First-principles data

BiAs2Te3I3 (space group C2/m) | G0W0 with spin-orbit coupling | calculated bandgap energy 1.08 eV
beta-strontium monoaluminate (space group P6₃22) | HSE06 hybrid DFT | calculated bandgap energy 5.16 eV [experimental value: SrAl2O4 (P21): band gap = 6.5 eV]